Calculated properties

Eu$_{3}$Fe$_{5}$O$_{12}$ (Ia$\bar{3}$d); r²SCAN+D4; compression modulus: 155 GPa; vs experiment: bulk modulus 155 GPa (garnet, single crystal, 298 K, from single-crystal stiffnesses)
GdRh (Pm$\bar{3}$m); rev-vdW-DF2; m$_{spin}$(Gd): 6.95 μB; m$_{spin}$(Rh): 0.07 μB
triclinic CuWO4 (P-1); r²SCAN0; compression modulus: 131 GPa; vs experiment: bulk modulus 139 GPa (triclinic cuproscheelite, high-pressure powder x-ray diffraction)
YCd4O(BO3)3 (Cm); revPBE; formation enthalpy: -1.89 eV atom⁻¹
TlBiS$_{2}$ (R$\bar{3}$m); r²SCAN+D3; theoretical minimum direct energy gap: 0.65 eV; vs experiment: band gap 0.4 eV
Cr$_{2}$N (P$\bar{3}$1m); DFT (r2SCAN); formation enthalpy: -0.44 eV atom⁻¹; vs experiment: formation enthalpy -25.2 kcal/mol (hexagonal)
Ti$_{2}$AlN MAX phase; optB86b-vdW; unit-cell parameter a: 2.978 Å; lattice constant c: 13.579 Å; vs experiment: a = 2.98, c = 13.61 Å (MAX phase)
hexagonal Ce$_{2}$O$_{3}$; rev-vdW-DF2; unit-cell parameter a: 3.823 Å; lattice constant c: 5.999 Å; vs experiment: a = 3.89 Å (hP5)
orthorhombic I, structure from r2SCAN with the rVV10 vdW correction; r²SCANh; theoretical bandgap energy: 1.63 eV; vs experiment: band gap 1.35 eV (electrical and photoconductivity measurements)
hexagonal Ni$_{2}$P; revTPSS; unit-cell parameter a: 5.796 Å; lattice constant c: 3.306 Å; vs experiment: a = 5.864, c = 3.385 Å (Fe2P type, 915 degrees noted beside entry)
AlB2-type ScB$_{2}$; PBE0; formation enthalpy: -0.89 eV atom⁻¹; vs experiment: formation enthalpy -307 kJ/mol (AlB2 type, solution calorimetry)
zircon-type ScPO4 (I41/amd); r²SCAN+D4 (remark: the highest of several in any direction); longitudinal optical phonon frequency at the Γ point: 1210 cm⁻¹
Ca$_{2}$N (R$\bar{3}$m); revPBE+D3; orientation-averaged shear modulus G: 17.6 GPa; E$_{iso}$: 45.8 GPa; orientation-averaged Poisson's ratio: 0.298; elastic stiffness constant C$_{11}$: 104 GPa; elastic stiffness constant C$_{12}$: 27.7 GPa; elastic stiffness constant C$_{13}$: 6.9 GPa
K$_{4}$Si$_{23}$ (Pm$\bar{3}$n); r²SCAN+rVV10; longitudinal elastic wave velocity: 8.14 km/s; v$_{T}$: 4.95 km/s; Θ$_{D}$: 598 K; vs experiment: Debye temperature 577 K (type-I clathrate)
NaCl-type BaO; PET-MAD, harmonic, on a structure that the potential relaxed and DFT didn't; zone-center transverse-optic mode frequency ω$_{TO}$: 121 cm⁻¹; vs experiment: zone-centre TO phonon 4.32 THz, or 144 cm⁻¹ (rock salt, 300 K, inelastic neutron scattering)
KSi$_{2}$P$_{3}$ (C2/c); revPBE+D3; cell volume per atom: 21.6 A^3/atom; vs experiment: volume 22.44 Å³/atom (296 K, diffraction)